Simulation summary

compound; symmetry; system; functional; remark; result; observed
Rb3CrO4; I-42m, no. 121; -; r²SCAN; -; "highest spin moment of any atom 0.939 μB; median of the energy distribution of optical transitions 7.111 eV"; -
Ca3NiMnO6; R-3c, no. 167; -3.6% biaxial strain in the (11-20) plane, other dimensions held; LAK; not the ground state; highest spin moment of any atom 2.707 μB; unstrained Ca3NiMnO6 (R-3c): ordered moment = 2.2 μB (for Mn, neutron powder diffraction)